Calculations on LiNi3AlO5 (space group C2/m) with PBE+U yield a ΔEf of -1.96 eV atom⁻¹. Calculations on NbWMo2Si8 (space group I-4m2) with PET-OMAD-S (machine-learned potential) yield a ΔEf of -0.55 eV atom⁻¹. Calculations on AuLi4Pb4Pd3 (space group C222) with DFT (PBE) (remark: doubtful: it includes the strain energy of another functional's geometry) yield a ΔEf of -0.33 eV atom⁻¹. With DFT (PBEsol), we obtain for Bi2FeMnO6 (space group R3) a ΔEf of -1.40 eV atom⁻¹. Calculations on ZrTe2 (zirconium ditelluride) (space group Fd-3m) with SevenNet-l3i5 (machine-learned potential) yield a ΔEf of -0.87 eV atom⁻¹. When ZrTe2 (P-3m1) is measured, the formation enthalpy is -294.1 kJ/mol (powder, 298.15 K, fluorine combustion calorimetry). With DFT (PBEsol), we obtain for Ca2ZrTiO6 (space group Fm-3m) a ΔEf of -3.22 eV atom⁻¹. With DFT (LDA), we obtain for GaGe2ScTe5 (space group P3m1) a ΔEf of -0.42 eV atom⁻¹. With DFT (PBEsol), we obtain for Hg3Mg3SeTe5 (space group P3m1) a ΔEf of -0.51 eV atom⁻¹. Calculations on GeSi4C5 (space group R3m) with DFT (PBE) yield a ΔEf of -0.13 eV atom⁻¹. Calculations on NaPbI3 (space group Pm-3m) with MS2 yield a ΔEf of -0.82 eV atom⁻¹. With rSCAN, we obtain for MoO8Ti2V (space group Cmm2) (remark: doubtful: it includes the strain energy of another functional's geometry) a ΔEf of -2.85 eV atom⁻¹. With MACE-MPA-0 (machine-learned potential), we obtain for Ca3I8Sn (space group P3m1) (remark: doubtful: it includes the strain energy of another functional's geometry) a ΔEf of -1.51 eV atom⁻¹. Calculations on Ba2Sn (space group Pnma) with PET-OMAD-S (machine-learned potential) yield a ΔEf of -0.64 eV atom⁻¹. Calculations on GeHfO8Si2 (space group P2) with LAK (remark: doubtful: it includes the strain energy of another functional's geometry) yield a ΔEf of -2.70 eV atom⁻¹. With DFT (PBE), we obtain for K2MgO4Zr (space group F-43m) a ΔEf of -2.31 eV atom⁻¹. Calculations on Cs2AgSbI6 (cesium silver antimony iodide) (space group Fm-3m) with PW91 (remark: doubtful: it includes the strain energy of another functional's geometry) yield a ΔEf of -0.97 eV atom⁻¹. With MACE-MPA-0 (machine-learned potential), we obtain for BiINaY (space group P4/mmm) a ΔEf of -0.96 eV atom⁻¹. Calculations on BCuGaTe4 (space group I-4) with DFT (PBEsol) (remark: doubtful: it includes the strain energy of another functional's geometry) yield a ΔEf of 0.02 eV atom⁻¹. With PET-OMat-S (machine-learned potential), we obtain for ZrTaNbN3 (space group Amm2) a ΔEf of -1.32 eV atom⁻¹. With PET-OMAD-S (machine-learned potential), we obtain for W2MoN3 (space group Imm2) (Imm2 order with 50% unlike pairs) a ΔEf of -0.38 eV atom⁻¹. With MACE-MPA-0 (machine-learned potential), we obtain for Si8Ti3V (space group Pmm2) a ΔEf of -0.50 eV atom⁻¹. Calculations on CuPt (space group P4/mmm) with PET-MAD-S 1.6 (machine-learned potential) yield a ΔEf of -0.17 eV atom⁻¹. With DFT (r2SCAN), we obtain for Mo2STe7W2 (space group Cm) (remark: doubtful: it includes the strain energy of another functional's geometry) a ΔEf of -0.26 eV atom⁻¹. Calculations on Mn2NiSi (space group I-4m2) with DFT (PBEsol) (remark: doubtful) yield a ΔEf of -0.36 eV atom⁻¹. Calculations on Ge4S4SeSn2Te (space group Amm2) with DFT (PBE) yield a ΔEf of -0.23 eV atom⁻¹. With DFT (PBE), we obtain for KLaNbO6Ti (space group F-43m) (remark: doubtful: it includes the strain energy of another functional's geometry) a ΔEf of -2.89 eV atom⁻¹. With DFT (PBEsol), we obtain for AlGa4In2S12Sc (space group P1) a ΔEf of -0.80 eV atom⁻¹. Calculations on Ni2Sc2SnTe (space group R3m) with PET-OMat-S (machine-learned potential) yield a ΔEf of -0.80 eV atom⁻¹. Calculations on CHfNSi (space group P4/mmm) with DFT (r2SCAN) (remark: doubtful: it includes the strain energy of another functional's geometry) yield a ΔEf of -0.31 eV atom⁻¹. With PBE+D3(BJ), we obtain for BiSbSe4 (space group P-6m2) a ΔEf of -0.03 eV atom⁻¹. Calculations on B2NP (space group R3m) with PET-MAD-S 1.6 (machine-learned potential) yield a ΔEf of -0.33 eV atom⁻¹. Calculations on ordered Cd0.25Zn0.75O (space group I-42m) with DFT (r2SCAN) yield a ΔEf of -1.52 eV atom⁻¹.